First-principles data

When Ta4Cu2O11 [P-1, No. 2] is calculated with HSE06, the computed band gap is 2.0 eV.
When rocksalt-derived NbMg2N3 [C2/m, No. 12] is calculated with HSE06, the computed band gap is 1.8 eV.
When Sc3O4F [Cc, No. 9] is calculated with HSE06, the computed band gap is 5.7 eV.
We ran r²SCAN on ZrZnGa2 [P4/mmm] and found that its computed band gap is 0.0 eV.
We ran HSE06 on TaTlF8 [P-1, No. 2] and found that its computed band gap is 4.4 eV.
We ran r²SCAN on Ti5ZrHf3 [P-62m, No. 189] and found that its computed band gap is 0.0 eV.
We ran DD-RSH-CAM with spin-orbit coupling on NaSbTe2 [Fd-3m] and found that its computed band gap is 1.2 eV. Experimentally, NaSbTe2 (alloy, Fm-3m) has a band gap of 0.47 eV.
When Zn25Be2S26 [Imm2] is calculated with HSE06, the computed band gap is 2.8 eV.
We ran HSE06 on Sr2BiTaO6 [P21/c] and found that its computed band gap is 3.5 eV.
We ran HSE06 on Ac4O5S [P-3m1, No. 164] and found that its computed band gap is 4.3 eV.
When BaGeP2 [I-42d, No. 122] is calculated with HSE06+D3, the computed band gap is 1.1 eV.
We ran HSE06 on ZnGe2P2 [I41/amd] and found that its computed band gap is 0.2 eV.
When ordered K0.5Na0.5NbTe2 [P-3m1, No. 164] is calculated with HSE06, the computed band gap is 1.0 eV.
When Rb4Nb4SbO24B7 [P1, No. 1] (start: r²SCAN) is calculated with GW (G₀W₀@r2SCAN), the computed band gap is 5.6 eV.
When TlSmSe2 [R-3m] is calculated with HSE06 (remark: 4f levels left out), the computed band gap is 1.8 eV.
When CdBi2O4 [P21/c, No. 14] is calculated with r2SCAN+rVV10, the computed band gap is 3.0 eV.
When PbHf2O6 [P42/mnm] is calculated with HSE06, the computed band gap is 3.3 eV.
We ran HSE06+D3 on Rb2WS4 [P21/m] and found that its computed band gap is 2.9 eV.
We ran HSE06 on HgK2GeSe4 [I-42m, No. 121] and found that its computed band gap is 2.4 eV.
We ran HSE06 on Sr4Ce4O13 [Pm, No. 6] and found that its computed band gap is 4.0 eV.
When Ga29Ho15Sb [Cm, No. 8] is calculated with HSE06 (remark: 4f levels left out), the computed band gap is 0.0 eV.
When Zn2In2Al7P9 [Imm2] is calculated with HSE06, the computed band gap is 1.3 eV.
When KCr3Ir2S8 [C2/m] is calculated with r²SCAN, the computed band gap is 0.9 eV.
When CuV2O6 (copper(II) metavanadate) [C2/c, No. 15] is calculated with HSE06, the computed band gap is 3.6 eV.